formula, space group, system, measured, method, remark, result
tetragonal ZrH2, -, under an applied pressure of 4 GPa, -, PBEsol, -, electrical resistivity at 300 K 11 uOhm cm
trigonal InScN2, "P3m1, trigonal", -, -, PET-OMat-S (machine-learned potential), -, cell volume per atom 15 Å3/atom
MgZnO2, R-3m, -1.6% uniaxial strain along [1-100], -, PBEsol, -, length of lattice vector c 14.67 Å; ρ 5.338 g/cm3; mean distance to the closest neighbouring atom 2.087 Å; distance from oxygen to the closest atom in its first coordination shell 2.081 Å; maximum first-shell O–neighbour separation r_max 2.149 Å; mean lateral strain ε_lat 0.450 %
L10 AgPd, -, -, -, r2SCAN, -, D(E) averaged from about 0.4 eV below to about 0.4 eV above E_F 0.452 states/eV per atom
trigonal Al2BP3, "P3m1, trigonal", -, -, PET-OMAD-S (machine-learned potential), without LO-TO splitting, highest-frequency Γ mode without LO–TO splitting 699 1/cm
tetragonal K4Li4TeS3, "I4mm, tetragonal", -, -, PBEsol, -, bulk modulus B_0 26 GPa
rock-salt NbC, -, under an applied pressure of 2.5 GPa, "NbC (NaCl type, Fm-3m) at ambient pressure: bulk modulus = 311 GPa", PET-OMAD-S (machine-learned potential), -, bulk modulus B_0 276 GPa
CdTe, -, uniaxial [001] strain of +3%, "unstrained CdTe (F-43m): band gap = 1.4 eV (298 K, direct)", PBE, -, theoretical min. direct gap 0.505 eV
α-rhombohedral B, -, under an applied pressure of 7.5 GPa, B (R-3m) at ambient pressure: volume = 7.32 Å³/atom (diffraction), PBE+D3, -, cell volume per atom 7 Å3/atom
B2 ScRu, "Pm-3m, cubic", "biaxial ε_∥ = +1%, (001) plane", -, PET-MAD-S 1.6 (machine-learned potential), without LO-TO splitting, highest-frequency Γ mode without LO–TO splitting 201 1/cm
cubic CdSe, "F-43m, cubic", "biaxial ε_∥ = +1.6%, (111) plane", "CdSe (F-43m): electron mass = 0.119 m_e (film, doped, 10.5 nm, 4.2 K, cyclotron resonance)", PBEsol+D3(BJ), -, electron effective mass m* 0.04 m₀
Cu, -, under an applied pressure of 12 GPa, Cu (Fm-3m) at ambient pressure: resistivity = 1.673 μΩ cm (bulk), r2SCAN, -, electrical resistivity at 300 K 1 uOhm cm